Crystal & Space group & Case & Functional & Remark & Top optical phonon [cm-1] & observed \\
\hline
Cs₄RbCuO₂Te & P4/mmm & +1.12% shear strain between [110] and [001] & HSE06 hybrid DFT & without LO-TO splitting & 603 & - \\
RbIBr₂ & P6₃/mmc & - & WC & without LO-TO splitting & 208 & - \\
InP & - & +1.8% shear strain between [001] and [110] & r2SCAN meta-GGA & without LO-TO splitting & 298 & unstrained InP (zinc blende, F-43m): highest zone-centre phonon = 305 cm⁻¹ (single crystal, 300 K, Raman scattering) \\
BaAgGa₃ & I4̄m2 & on the lattice of BaMgGa3 & GGA-PBEsol & without LO-TO splitting & 162 & - \\
Ag₂HgSiS₂Se₂ & Fmm2 & - & r2SCAN meta-GGA & without LO-TO splitting & 480 & - \\
CO₂ & C2 & - & r2SCAN meta-GGA & without LO-TO splitting & 1316 & CO2 (alpha-CO2 (cubic), Pa-3): highest zone-centre phonon = 2344 cm⁻¹ (film, 65 K, infrared transmission spectroscopy) \\
Rb4HCl2Br & P2/m & on the lattice of Cs4HCl2Br & r2SCAN meta-GGA & without LO-TO splitting & 341 & - \\
HfRh₂Cu & P4/mmm & - & optPBE-vdW & without LO-TO splitting & 206 & - \\